When cubic Fr2KScCl6 (Fm-3m, no. 225) is calculated with PBEsol (remark: doubtful), the electron effective mass is 2.29 m₀.
When trigonal GaSb5Te9 (P3m1, no. 156) is calculated with rVV10, the frequency of the lowest Γ-point optical mode (negative values denote imaginary frequencies) is -27.12 cm-1.
We ran LDA on rhombohedral Pb2STe (R3m, no. 160) (ordered, space group R3m, 38% unlike pairs) and found that its computed band gap is 0.51 eV.
When cubic lithium (Fm-3m, no. 225) is calculated with LDA, the mean atomic volume is 18.7 A^3/atom. Measurements on Li (Fm-3m) find a volume of 21.35 Å³/atom (diffraction).
When tetragonal Cd4Sb2S (I4/mmm, no. 139) is calculated with LDA, the mean atomic volume is 25.9 A^3/atom.
We ran r²SCAN on hexagonal HoCo3B2 (P6/mmm, no. 191) and found that its computed band gap is 0.00 eV.
We ran r²SCAN on SrGe2Sb2 (R-3m) (on the lattice of SrSn2Sb2) and found that its mean nearest-neighbor separation is 2.996 angstrom and its ⟨d⟩ from the Ge site to its 6 NNs is 3.188 angstrom.
When NbAu2 (P6/mmm) (+2% biaxial strain in the (0001) plane) is calculated with r²SCAN, the computed band gap is 0.00 eV.